DFT results

Within WC, Be2SeTe (space group P-4m2) is found to have a calculated max. energy gap near E_F of 3.309 eV and a calculated highest occupied to lowest unoccupied eigenvalue gap of 3.309 eV.
Within GGA-PBEsol, a neutral Cu_{i} center in KAs4O6Br (space group P6/mmm, No. 191) (36-atom cell) is found to have a calculated max. energy gap near E_F of 1.961 eV and a calculated highest occupied to lowest unoccupied eigenvalue gap of 0.000 eV.
A neutral Vac_{O} center (site 3 of 5) in Lu2GeSiO7 (space group Cm, No. 8) (33-atom cell) was studied in r²SCAN, where its calculated max. energy gap near E_F equals 4.495 eV and its calculated highest occupied to lowest unoccupied eigenvalue gap equals 4.495 eV.
Within N12, a Br_{I} center (site 1 of 2) in NaIn2BiI6 (space group R3, No. 146) (16.7% Br) is found to have a calculated max. energy gap near E_F of 2.045 eV and a calculated highest occupied to lowest unoccupied eigenvalue gap of 2.045 eV.
Within HSE, a neutral Vac_{Mg} center in Mg2ZrO4 (space group Fd-3m, No. 227) (28-atom cell) is found to have a calculated max. energy gap near E_F of 4.194 eV, a calculated highest occupied to lowest unoccupied eigenvalue gap of 0.808 eV, a M_tot per cell of 2 μ_B and a largest local spin magnetic moment μ_spin of 0.457 μ_B.
A La_{Y} center in Y3BiO6 (space group R-3, No. 148) (1 in 12) was studied in HSE, where its calculated max. energy gap near E_F equals 3.790 eV and its calculated highest occupied to lowest unoccupied eigenvalue gap equals 3.790 eV.
Se substituting for O in Cu2CdO4 (space group I41/a) (12.5% Se) was studied in DFT-LDA, where its calculated max. energy gap near E_F equals 0.218 eV and its calculated highest occupied to lowest unoccupied eigenvalue gap equals 0.218 eV.
Within DD-r²SCANH, a Br_{O} center (3-fold site) in hafnium(IV) oxide (space group Pca21, No. 29) (1 in 16) is found to have a calculated max. energy gap near E_F of 3.871 eV, a calculated highest occupied to lowest unoccupied eigenvalue gap of 1.890 eV, a M_tot per cell of 1 μ_B and a largest local spin magnetic moment μ_spin of 0.367 μ_B. In the lab, undoped HfO2 (phase not stated) shows a band gap of 5.68 eV.
Within optB88-vdW, a vanadium-for-Ge substitution in germanium(IV) oxide (space group I4/m, No. 87) (25% V) is found to have a calculated max. energy gap near E_F of 1.491 eV and a calculated highest occupied to lowest unoccupied eigenvalue gap of 0.000 eV. In the lab, undoped GeO2 (amorphous) shows an optical gap of 5.63 eV.
Li substituting for Ge in stannite Cu2ZnGeSe4 (space group I-42m) (1 in 4) was studied in HSE, where its calculated max. energy gap near E_F equals 0.749 eV. Experimentally, undoped Cu2ZnGeSe4 (tetragonal) has a band gap of 1.63 eV.
Within r²SCAN, K substituting for Ti in ilmenite NiTiO3 (space group R-3) (1 in 8) (remark: not the ground state) is found to have a calculated max. energy gap near E_F of 0.720 eV and a calculated highest occupied to lowest unoccupied eigenvalue gap of 0.416 eV.
K2TaNbO6 (space group Imm2, No. 44) was studied in HSE, where its calculated max. energy gap near E_F equals 3.557 eV and its calculated highest occupied to lowest unoccupied eigenvalue gap equals 3.557 eV. Experiment gives KTa0.5Nb0.5O3 (alloy) a band gap of 3.6 eV.
Within HSE, Cr substituting for Mn in MnGa2Se4 (space group I-4) (1 in 5) is found to have a calculated max. energy gap near E_F of 1.919 eV, a calculated highest occupied to lowest unoccupied eigenvalue gap of 1.919 eV, a M_tot per cell of 24 μ_B and a largest local spin magnetic moment μ_spin of 4.562 μ_B. In experiments on undoped MnGa2Se4 (I-4), the band gap is 2.5 eV (single crystal, 298 K, optical absorption edge).
Within HSE, a neutral Te vacancy (site 2 of 3) in Cd2STe (space group P3m1) (36-atom cell) is found to have a calculated max. energy gap near E_F of 1.001 eV and a calculated highest occupied to lowest unoccupied eigenvalue gap of 1.001 eV.
Within HSE, a Lu_{Sr} center in monoclinic Sr2CaWO6 (1 in 8) (remark: doubtful: the cell isn't fully relaxed) is found to have a calculated max. energy gap near E_F of 4.694 eV and a calculated highest occupied to lowest unoccupied eigenvalue gap of 0.000 eV. In the lab, undoped Sr2CaWO6 (P21/c) shows an optical gap of 3.6 eV (at room temperature, from the onset of optical absorption).
A Cd_{Zn} center in Mg2ZnSSe2 (space group Cmc21, No. 36) (1 in 8) was studied in HSE, where its calculated max. energy gap near E_F equals 3.437 eV and its calculated highest occupied to lowest unoccupied eigenvalue gap equals 3.437 eV.
A Ni_{S} center (site 4 of 8) in AsS2 (space group P21, No. 4) (1 in 16) was studied in DD-RSH-CAM, where its calculated max. energy gap near E_F equals 1.948 eV and its calculated highest occupied to lowest unoccupied eigenvalue gap equals 1.948 eV.
Within MS1, Te substituting for Br in Rb2PdI2Br4 (space group I4/mmm) (1 in 16) is found to have a calculated max. energy gap near E_F of 0.587 eV and a calculated highest occupied to lowest unoccupied eigenvalue gap of 0.000 eV.
ScIn3S6 (space group R3, No. 146) was studied in DFT-LDA, where its calculated max. energy gap near E_F equals 1.230 eV and its calculated highest occupied to lowest unoccupied eigenvalue gap equals 1.230 eV.
Within HSE12s, chalcopyrite CuAlS2 (space group I-42d) is found to have a calculated max. energy gap near E_F of 3.309 eV and a calculated highest occupied to lowest unoccupied eigenvalue gap of 3.309 eV. When it is measured, the band gap is 3.49 eV (chalcopyrite, 300 K, direct, electroreflectance).
Ba2Bi2O7 (space group Imma) was studied in HSE, where its calculated max. energy gap near E_F equals 1.557 eV and its calculated highest occupied to lowest unoccupied eigenvalue gap equals 1.557 eV.
Within DSH, NaSr3TaO6 (space group R-3c) is found to have a calculated max. energy gap near E_F of 7.059 eV and a calculated highest occupied to lowest unoccupied eigenvalue gap of 7.059 eV.
A Na_{Li} center (site 2 of 3) in Li7TaO6 (space group R3, No. 146) (1 in 14) was studied in GGA-PBEsol, where its calculated max. energy gap near E_F equals 4.380 eV and its calculated highest occupied to lowest unoccupied eigenvalue gap equals 4.380 eV.
Within HSE, a Cd_{Zn} center (site 2 of 2) in Zn3WN4 (space group Pmn21, No. 31) (1 in 12) is found to have a calculated max. energy gap near E_F of 3.632 eV and a calculated highest occupied to lowest unoccupied eigenvalue gap of 3.632 eV. Measurements on undoped Zn3WN4 (Pmn21) find a band gap of 4.0 eV (powder, diffuse reflectance).